First-principles data

SrCaRh2In8 (No. 25) was studied in PET-OMat-S (machine-learned potential), where its shear modulus (Hill average) equals 27.66 GPa, its Young's modulus (Hill average) equals 71.61 GPa, its Poisson's ratio (Hill average) equals 0.294, its longitudinal speed of sound in a polycrystal equals 3.641 km/s, its transverse speed of sound in a polycrystal equals 1.966 km/s and its elastic Debye temperature equals 225.8 K. Within PET-OMat-S (machine-learned potential), Mg2Sc2Cu (No. 139) is found to have a shear modulus (Hill average) of 30.74 GPa, a Young's modulus (Hill average) of 76.86 GPa, an elastic constant C11 of 88.80 GPa, an elastic constant C12 of 30.18 GPa, an elastic constant C13 of 40.08 GPa and an elastic constant C33 of 65.45 GPa. TaWSn2S8 (No. 156) (same cell size and shape as TaWV2S8) was studied in rVV10 (remark: doubtful: the result may have an error that comes from the set-up or the analysis), where its shear modulus (Hill average) equals 21.90 GPa, its Young's modulus (Hill average) equals 60.20 GPa, its elastic constant C13 equals 33.43 GPa and its elastic constant C44 equals 2.02 GPa. CdZn3Se2Te2 (No. 25) was studied in PET-OMat-S+D3(BJ) (machine-learned potential), where its shear modulus (Hill average) equals 20.99 GPa, its Young's modulus (Hill average) equals 55.49 GPa, its Poisson's ratio (Hill average) equals 0.321, its longitudinal speed of sound in a polycrystal equals 3.780 km/s, its transverse speed of sound in a polycrystal equals 1.939 km/s and its elastic Debye temperature equals 216.0 K. Within PET-OMat-S (machine-learned potential), Sc3Fe2Ru6Ni (No. 166) is found to have a shear modulus (Hill average) of 41.44 GPa, a Young's modulus (Hill average) of 115.2 GPa, an elastic constant C11 of 238.8 GPa, an elastic constant C12 of 167.7 GPa, an elastic constant C13 of 122.8 GPa and an elastic constant C33 of 261.0 GPa. C22H12O4 (No. 2) was studied in r2SCAN+D3(BJ), where its shear modulus (Hill average) equals 5.41 GPa, its Young's modulus (Hill average) equals 14.10 GPa and its Poisson's ratio (Hill average) equals 0.303. TiCoGe (No. 62) was studied in PET-OMat-S (machine-learned potential), where its shear modulus (Hill average) equals 73.29 GPa, its Young's modulus (Hill average) equals 190.0 GPa, its Poisson's ratio (Hill average) equals 0.296, its longitudinal speed of sound in a polycrystal equals 5.950 km/s, its transverse speed of sound in a polycrystal equals 3.201 km/s and its elastic Debye temperature equals 442.7 K. MgCr5S8 (No. 216) was studied in MACE-MPA-0 (machine-learned potential), where its shear modulus (Hill average) equals 25.04 GPa, its Young's modulus (Hill average) equals 67.84 GPa, its elastic constant C11 equals 101.8 GPa, its elastic constant C12 equals 65.70 GPa, its elastic constant C44 equals 31.19 GPa and its Poisson's ratio (Hill average) equals 0.354. CaBi2HfO6 (No. 146) was studied in r2SCAN meta-GGA, where its shear modulus (Hill average) equals 24.16 GPa, its Young's modulus (Hill average) equals 66.03 GPa, its elastic constant C11 equals 151.0 GPa, its elastic constant C12 equals 108.2 GPa and its elastic constant C13 equals 41.11 GPa. TiTaCo4Ni2 (No. 25) was studied in EAM (force field), where its shear modulus (Hill average) equals 68.72 GPa, its Young's modulus (Hill average) equals 182.8 GPa, its Poisson's ratio (Hill average) equals 0.330, its longitudinal speed of sound in a polycrystal equals 5.261 km/s, its transverse speed of sound in a polycrystal equals 2.648 km/s and its elastic Debye temperature equals 382.7 K. Within optB88-vdW, WMo3 (No. 225) (at 5 gigapascals) is found to have a shear modulus (Hill average) of 130.3 GPa, a Young's modulus (Hill average) of 340.3 GPa, an elastic constant C11 of 505.6 GPa, an elastic constant C12 of 183.9 GPa, an elastic constant C44 of 113.2 GPa and a Poisson's ratio (Hill average) of 0.305. selenium(VI) oxide (No. 167) was studied in r2SCAN meta-GGA, where its shear modulus (Hill average) equals 146.0 GPa, its Young's modulus (Hill average) equals 327.1 GPa, its elastic constant C11 equals 289.1 GPa, its elastic constant C12 equals -0.02 GPa, its elastic constant C13 equals 98.57 GPa and its elastic constant C33 equals 370.6 GPa. Ru3AgCu2 (No. 156) was studied in MACE-MPA-0 (machine-learned potential), where its shear modulus (Hill average) equals 76.99 GPa, its Young's modulus (Hill average) equals 202.0 GPa, its elastic constant C11 equals 339.7 GPa, its elastic constant C12 equals 141.5 GPa, its elastic constant C13 equals 100.9 GPa and its elastic constant C33 equals 268.1 GPa. MgY2 (No. 139) (same cell size and shape as MgLa2) was studied in SevenNet-0 (machine-learned potential) (remark: doubtful: it relaxed to a cell whose proportions differ from the given one's by over 8%), where its shear modulus (Hill average) equals 6.65 GPa, its Young's modulus (Hill average) equals 18.54 GPa, its elastic constant C11 equals 33.21 GPa, its elastic constant C12 equals 26.16 GPa, its elastic constant C13 equals 27.07 GPa and its elastic constant C33 equals 36.33 GPa. Within SevenNet-l3i5 (machine-learned potential), IrBi2 (No. 12) is found to have a shear modulus (Hill average) of 8.81 GPa, a Young's modulus (Hill average) of 24.64 GPa, a Poisson's ratio (Hill average) of 0.399, a longitudinal speed of sound in a polycrystal of 2.023 km/s, a transverse speed of sound in a polycrystal of 0.830 km/s and an elastic Debye temperature of 93.92 K. Within PET-OMAD-S (machine-learned potential), CaAu4Pt2 (No. 139) is found to have a shear modulus (Hill average) of 41.18 GPa, a Young's modulus (Hill average) of 113.3 GPa, an elastic constant C11 of 195.1 GPa, an elastic constant C12 of 150.8 GPa, an elastic constant C13 of 104.8 GPa and an elastic constant C33 of 262.1 GPa. AuSn (Cmmm) was studied in PET-MAD-S 1.6 (machine-learned potential) (remark: doubtful), where its shear modulus (Hill average) equals 3.66 GPa, its Young's modulus (Hill average) equals 10.82 GPa, its Poisson's ratio (Hill average) equals 0.477, its longitudinal speed of sound in a polycrystal equals 2.621 km/s, its transverse speed of sound in a polycrystal equals 0.549 km/s and its elastic Debye temperature equals 67.12 K. In the lab, AuSn (δ, P63/mmc) shows a Young's modulus of 71 GPa (bulk specimen, resonance) and a Poisson's ratio of 0.3 (polycrystal, resonance). Gd2Cu2In (No. 127) was studied in MACE-MPA-0 (machine-learned potential), where its shear modulus (Hill average) equals 26.71 GPa, its Young's modulus (Hill average) equals 70.91 GPa, its elastic constant C11 equals 92.28 GPa, its elastic constant C12 equals 59.33 GPa, its elastic constant C13 equals 57.58 GPa and its elastic constant C33 equals 84.60 GPa. Ga2AlN3 (No. 21) was studied in DFT (PBEsol), where its shear modulus (Hill average) equals 110.2 GPa, its Young's modulus (Hill average) equals 277.7 GPa, its Poisson's ratio (Hill average) equals 0.260, its Vickers hardness (empirical estimate) equals 16.64 GPa and its longitudinal speed of sound in a polycrystal equals 8.072 km/s. Within PET-OMAD-S+D3(BJ) (machine-learned potential), Ti4IrRh3As4 (No. 215) (same cell size and shape as Hf4IrRh3As4) is found to have a shear modulus (Hill average) of 51.42 GPa, a Young's modulus (Hill average) of 135.5 GPa, an elastic constant C11 of 170.9 GPa, an elastic constant C12 of 99.98 GPa, an elastic constant C44 of 65.97 GPa and a Poisson's ratio (Hill average) of 0.317. Rb3KCd2Pb2 (No. 6) was studied in PET-OMAD-S (machine-learned potential), where its shear modulus (Hill average) equals 6.19 GPa, its Young's modulus (Hill average) equals 15.69 GPa, its Poisson's ratio (Hill average) equals 0.268, its longitudinal speed of sound in a polycrystal equals 2.021 km/s, its transverse speed of sound in a polycrystal equals 1.138 km/s and its elastic Debye temperature equals 109.7 K. Ga5NAs4 (Imm2) was studied in PET-OMat-S (machine-learned potential), where its shear modulus (Hill average) equals 42.00 GPa, its Young's modulus (Hill average) equals 104.5 GPa, its Poisson's ratio (Hill average) equals 0.244, its Vickers hardness (empirical estimate) equals 6.342 GPa, its longitudinal speed of sound in a polycrystal equals 4.853 km/s and its transverse speed of sound in a polycrystal equals 2.824 km/s. ZnIrBr6 (P3) was studied in PET-OMAD-S (machine-learned potential), where its shear modulus (Hill average) equals 7.86 GPa, its Young's modulus (Hill average) equals 20.75 GPa, its highest zone-centre vibration of the computed cell equals 271.6 cm⁻¹, its Poisson's ratio (Hill average) equals 0.319, its longitudinal speed of sound in a polycrystal equals 2.223 km/s and its transverse speed of sound in a polycrystal equals 1.146 km/s. Ta8Ni (I4/mmm) was studied in EAM (force field), where its shear modulus (Hill average) equals 54.58 GPa, its Young's modulus (Hill average) equals 147.9 GPa, its elastic constant C11 equals 198.3 GPa, its elastic constant C12 equals 151.8 GPa, its elastic constant C13 equals 149.8 GPa and its elastic constant C33 equals 236.0 GPa. TiNb5NiPt (No. 25) was studied in SevenNet-0 (machine-learned potential), where its shear modulus (Hill average) equals 38.47 GPa, its Young's modulus (Hill average) equals 107.8 GPa, its Poisson's ratio (Hill average) equals 0.402, its longitudinal speed of sound in a polycrystal equals 5.012 km/s, its transverse speed of sound in a polycrystal equals 2.031 km/s and its elastic Debye temperature equals 266.0 K. Within DFT (PBEsol), Ac2NOCl (No. 156) is found to have a shear modulus (Hill average) of 29.02 GPa, a Young's modulus (Hill average) of 75.82 GPa, an elastic constant C11 of 126.6 GPa, an elastic constant C12 of 73.67 GPa and an elastic constant C13 of 37.74 GPa. Within SevenNet-0 (machine-learned potential), Ti3Cu2NiGa2Al (Amm2) is found to have a shear modulus (Hill average) of 25.45 GPa, a Young's modulus (Hill average) of 71.24 GPa, a Poisson's ratio (Hill average) of 0.400, a longitudinal speed of sound in a polycrystal of 4.891 km/s, a transverse speed of sound in a polycrystal of 1.998 km/s and an elastic Debye temperature of 277.1 K. LiBaSrO6At (No. 216) was studied in PET-MAD-S 1.6 (machine-learned potential), where its shear modulus (Hill average) equals 63.63 GPa, its Young's modulus (Hill average) equals 153.3 GPa, its elastic constant C11 equals 148.9 GPa, its elastic constant C12 equals 55.13 GPa, its elastic constant C44 equals 78.05 GPa and its Poisson's ratio (Hill average) equals 0.204. Pb2SnTiO6 (No. 99) was studied in SevenNet-l3i5 (machine-learned potential), where its shear modulus (Hill average) equals 47.35 GPa, its Young's modulus (Hill average) equals 122.3 GPa, its energy relative to the Fm-3m structure equals -19.13 meV/atom, its Poisson's ratio (Hill average) equals 0.291, its longitudinal speed of sound in a polycrystal equals 4.442 km/s and its transverse speed of sound in a polycrystal equals 2.411 km/s. Within DFT (PBEsol), rock salt lithium hydride is found to have a shear modulus (Hill average) of 45.66 GPa, a Young's modulus (Hill average) of 97.53 GPa, an elastic constant C11 of 92.23 GPa, an elastic constant C12 of 10.31 GPa and an elastic constant C44 of 49.10 GPa. In experiments on LiH (Fm-3m), the shear modulus is 35 GPa (polycrystal, 298 K, 7Li isotope, ultrasound), the Young's modulus is 76 GPa (polycrystal, 298 K, 7Li isotope, ultrasound), the C11 is 67.2 GPa (B1, single crystal, 298 K), the C12 is 14.93 GPa (single crystal, 298 K, 7Li isotope, adiabatic) and the C44 is 42.4 GPa (single crystal, ultrasonic sound velocity). Within PET-OMat-S (machine-learned potential), La3Tl4Sn2 (No. 12) is found to have a shear modulus (Hill average) of 23.83 GPa, a Young's modulus (Hill average) of 61.16 GPa, a Poisson's ratio (Hill average) of 0.283, a longitudinal speed of sound in a polycrystal of 3.011 km/s, a transverse speed of sound in a polycrystal of 1.656 km/s and an elastic Debye temperature of 174.5 K. KHf2PbS6 (No. 15) was studied in MACE-MPA-0 (machine-learned potential), where its shear modulus (Hill average) equals 10.29 GPa, its Young's modulus (Hill average) equals 24.64 GPa, its Poisson's ratio (Hill average) equals 0.197, its longitudinal speed of sound in a polycrystal equals 2.370 km/s, its transverse speed of sound in a polycrystal equals 1.456 km/s and its elastic Debye temperature equals 159.0 K.